When CaNi2Sb2 (C2/m) is calculated with r2SCAN+rVV10, the density of states within about 0.2 eV of the Fermi level is 0.463 states/eV per atom.
We ran HSE06 on B2 MgY and found that its elastic constant C44 is 46.59 GPa, its Poisson's ratio (Hill average) is 0.242, its longitudinal speed of sound in a polycrystal is 4.886 km/s, its transverse speed of sound in a polycrystal is 2.852 km/s and its elastic Debye temperature is 311.1 K. In the lab, it shows a C44 of 39 GPa.
We ran PBEsol on the tin telluride SnTe2 (Pa-3, no. 205) ((111) biaxial strain, ε∥ = +3%, ε⊥ = 0) (remark: doubtful) and found that its density of states within about 0.4 eV of the Fermi level is 0.533 states/eV per atom.
We ran PBEsol on the Ti-Ga compound Ti3Ga (I4/mmm, no. 139) and found that its volume is 15.8 Å³ per atom. Experiment gives Ti3Ga (P63/mmc) a volume of 16.54 Å³/atom (diffraction).
When Ta3SBr7 (Cm, no. 8) (-1.5% uniaxial deformation along [010]) is calculated with rev-vdW-DF2, the volume is 24.8 Å³ per atom.
We ran PET-OMAD-S (machine-learned potential) on the strontium oxide SrO2 (I4/mmm, no. 139) (at 3 GPa) and found that its volume is 13.2 Å³ per atom. As measured, SrO2 (I4/mmm) at ambient pressure has a volume of 13.76 Å³/atom (diffraction).
We ran HSE12s on the scandium nickel gallium oxide Sc2NiGaO6 (R3, no. 146) (at the lattice parameters of Sc2NiAlO6) and found that its largest spin moment on one atom is 1.357 μB.
We ran MS-PBEl on the barium chromium oxide Ba3Cr2O8 (R-3m, no. 166) (biaxial ε∥ = +0.75%, (10-10) plane) and found that its magnetic moment is 0.15 μB per atom.
We ran SCAN on ZnSnSeTe (P3m1, no. 156) (remark: doubtful: it includes the strain energy of another functional's geometry) and found that its formation energy is -0.33 eV per atom.
When the rubidium zinc gold telluride RbZnAuTe2 (Cmme, no. 67) is calculated with r2SCANh, the calculated band gap is 2.23 eV.
When the Ti-Ag compound Ti2Ag (Fmmm, no. 69) is calculated with PBEsol, the volume is 16.6 Å³ per atom.
We ran HISS on NbPtSTe3 (P3m1, no. 156) and found that its density of states within about 0.2 eV of the Fermi level is 0.521 states/eV per atom.